Simulation summary

Within r2SCAN, Ca2Sn in P63/mmc is found to have a DOS within ~0.4 eV of EF of 0.110 states/eV per atom.
Within SevenNet-l3i5 (machine-learned potential), a neutral native carbon interstitial (Cᵢ) in ScTaC₂ in R-3m, rhombohedral (supercell size: 28 atoms, reference: pure elements) is found to have a formation energy E_f of 3.28 eV.
Indium replacing silicon (In_Si) (site 5 of 5) in PbGeSi₁₄ in P-42m, tetragonal (1-in-28 replacement) was studied in PBE, where its unit cell dimension a equals 5.571 Å, its c-axis lattice parameter equals 11.38 Å, its mean dopant-site bond length (CN = 4) equals 2.590 Å and its per-atom volume change ΔV/V0 equals 1.793 %.
A (11-20) film of AlBN2 (about 7 Å thick (on the ordered crystal's own axes), with Ga for the outermost Al) was studied in optB88-vdW, where its calculated VBM–CBM gap equals 2.01 eV.
Within PW91, a neutral yttrium-site vacancy (V_Y) in rock salt YBi (calculated in a cell of 32 atoms) is found to have a DOS within ~0.4 eV of EF of 0.293 states/eV per atom.
Within r2SCAN, γ-AlH₃ (010) (d_slab = 11.0 Å) is found to have an ionisation energy of 6.58 eV.
Bismuth replacing titanium (Bi_Ti) in tetragonal PbTiO₃ (1-in-6 replacement) was studied in PBE, where its total magnetization of the cell equals 1 μ_B and its maximum spin magnetic moment on a single atom equals 0.231 μ_B.
Manganese replacing cobalt (Mn_Co) (site 4 of 8) in TaNb₂Co₈Ni in Pmm2, orthorhombic (with 12.5% manganese) was studied in PBE (remark: doubtful), where its total magnetization of the cell equals 2.286 μ_B.
Within PBEsol, ordered Si₀.₅Ge₀.₂Sn₀.₃ in R3m, rhombohedral is found to have a DOS within ~0.4 eV of EF of 0.089 states/eV per atom.
P substituting for O (next to 2 Cd and 4 Mg) in Mg2CdZnO4 in P4/mmm (1 in 16) was studied in r2SCAN (remark: doubtful), where its total magnetization of the cell equals 0.259 μ_B and its maximum spin magnetic moment on a single atom equals 0.057 μ_B.
Within MACE-MPA-0 (machine-learned potential), phosphorus replacing tellurium (P_Te) (3-fold site) in pilsenite (Bi₄Te₃) in R-3m, rhombohedral (1-in-12 replacement) (remark: doubtful: it includes the strain energy of another functional's geometry) is found to have an energy of substitution of 0.90 eV.
YScN₂ (010) in C2/m, monoclinic (d_slab = 8.3 Å) was studied in PBEsol, where its ionisation energy equals 2.96 eV.
Within SevenNet-0 (machine-learned potential), HfZr₂Ni₃Sn₃ in Imm2, orthorhombic is found to have a bulk modulus B of 119 GPa.
Within r2SCAN, neutral interstitial lithium (Liᵢ) in Ga₆N₅P in P3m1, trigonal (calculated in a cell of 36 atoms) is found to have a maximum atomic displacement in the host lattice of 0.110 Å.
Within r2SCAN, trigonal K₁.₅Na₀.₅SeO₄ is found to have a formation enthalpy of -1.54 eV per atom.
Within PBEsol+D3(BJ), GaAl2N3 in Cm is found to have a calculated max. energy gap near EF of 3.390 eV and a calculated highest occupied to lowest unoccupied eigenvalue gap of 3.390 eV. Experimentally, GaAl2N3 (alloy, P63mc) has a band gap of 4.87 eV (film, optical transmittance and reflectance).